First-principles data

formula; symmetry; system; method; remark; highest-frequency Γ mode without LO–TO splitting [cm-1]; lab value
cubic F6 Ni1 Ti1; Fm3̄m, No. 225; at the lattice parameters of NiZrF₆; PET-OMat-S (machine-learned potential); without LO-TO splitting; 571; -
Al2PAs; Pmn21; -; PET-OMat-S (machine-learned potential); without LO-TO splitting; 412; -
anti-NiAs-type NbN; -; biaxial ε_∥ = +2%, (0001) plane; PET-OMat-S (machine-learned potential); without LO-TO splitting; 633; -
cubic Fe1 Zn1; Pm3̄m, No. 221; -; DFT-PBEsol; without LO-TO splitting; 276; -
wurtzite MgTe; P6₃mc, No. 186; biaxial ε_∥ = +0.75%, (0001) plane; optB88-vdW; without LO-TO splitting; 255; -
trigonal ordered In₀.₂₅Ga₀.₇₅Te₀.₂₅Se₀.₇₅; P3m1, No. 156; pressurized to 6 GPa; PBE+D3(BJ); without LO-TO splitting; 319; -
BaBrI; F-43m; at 4 GPa; DFT-PBEsol; without LO-TO splitting; 121; -
monoclinic Al1 N3 Sc1 Y1; Cm, No. 8; -; PET-OMAD-S (machine-learned potential); without LO-TO splitting; 671; -
CoNiC2; P4/mmm; -; MACE-MPA-0 (machine-learned potential); without LO-TO splitting; 394; -
orthorhombic ordered WS₁.₅Te₀.₅; Imm2, No. 44; -; MACE-MPA-0+D3(BJ) (machine-learned potential); without LO-TO splitting; 424; -
Cd3ZnS4; P-43m; at 4.5 GPa; DFT (LDA); without LO-TO splitting; 336; -
tetragonal I6 Na2 Pb1 Sn1; P4/mmm, No. 123; pressurized to 1.5 GPa; DFT-PBEsol; without LO-TO splitting; 141; -
cubic C; Fd3̄m, No. 227; +2% (001) biaxial strain, out-of-plane dimension fixed; DFT-r2SCAN; without LO-TO splitting; 1283; unstrained C (diamond, Fd-3m): highest zone-centre phonon 1332 cm⁻¹ (single crystal, T2g, Raman)
hexagonal Mn1 Ni1; P6̄m2, No. 187; -; DFT (LDA); "not the ground state; doubtful; without LO-TO splitting"; 319; -
rock-salt NaBr; Fm-3m; -2.4% biaxial strain in the (001) plane; DFT-PBEsol; without LO-TO splitting; 165; NaBr (Fm-3m): highest zone-centre phonon 135 cm⁻¹ (film, far-infrared transmission)
hexagonal Al1 P1; P6₃/mmc, No. 194; -; optB88-vdW; without LO-TO splitting; 530; -
tetragonal Cl6 Pb1 Rb2 Sn1; P4/mmm, No. 123; -; PET-OMat-S+D3(BJ) (machine-learned potential); without LO-TO splitting; 247; -
cubic Cd1 Cu1; Pm3̄m, No. 221; -; optB88-vdW; without LO-TO splitting; 149; -
L12 Au₃Ni; -; pressurized to 8 GPa; DFT-PBEsol; without LO-TO splitting; 197; -
NaAlSTe; Pmm2; -; MACE-MPA-0 (machine-learned potential); without LO-TO splitting; 361; -
Zn3InScO6; R3m; -; SevenNet-0 (machine-learned potential); without LO-TO splitting; 627; -
cubic LaAlO3; Pm-3m; -; DFT-PBEsol; without LO-TO splitting; 680; -
MgAgAs-type ScAuSn; -; under uniaxial strain of +1.5% in the [001] direction; DFT-r2SCAN; without LO-TO splitting; 207; -
tetragonal Co1 Ni1 Si4; P4/mmm, No. 123; -; GFN1-xTB (tight binding); without LO-TO splitting; 353; -
fluorite-type CoSi₂; -; under uniaxial strain of +2.4% in the [111] direction; DFT-r2SCAN; without LO-TO splitting; 346; -
hexagonal close-packed Li; -; under uniaxial strain of +2% in the [112̄0] direction; optB88-vdW; without LO-TO splitting; 320; -
TiNiAl2; I4/mmm; +4.5% uniaxial strain along [001]; MEAM (force field); "doubtful: it relaxed to a cell whose proportions differ from the given one's by over 8%; without LO-TO splitting"; 387; -
rhombohedral ordered Cd₀.₅Hg₀.₅S₀.₅Te₀.₅; R3m, No. 160; -; Stillinger-Weber (force field); without LO-TO splitting; 328; -
orthorhombic B3 N4 Sb1; Pmm2, No. 25; -; GFN1-xTB (tight binding); without LO-TO splitting; 1608; -
tetragonal ordered PbHf₀.₅Ti₀.₅O₃; P4/mmm, No. 123; -; SevenNet-l3i5 (machine-learned potential); without LO-TO splitting; 722; -
Te2 Zr1; -; sheet, biaxially strained in plane by +1.5%; PET-OMAD-S (machine-learned potential); without LO-TO splitting; 219; -
orthorhombic Ag5 Ni1 Sn2; Pmm2, No. 25; -; PET-OMat-S (machine-learned potential); without LO-TO splitting; 156; -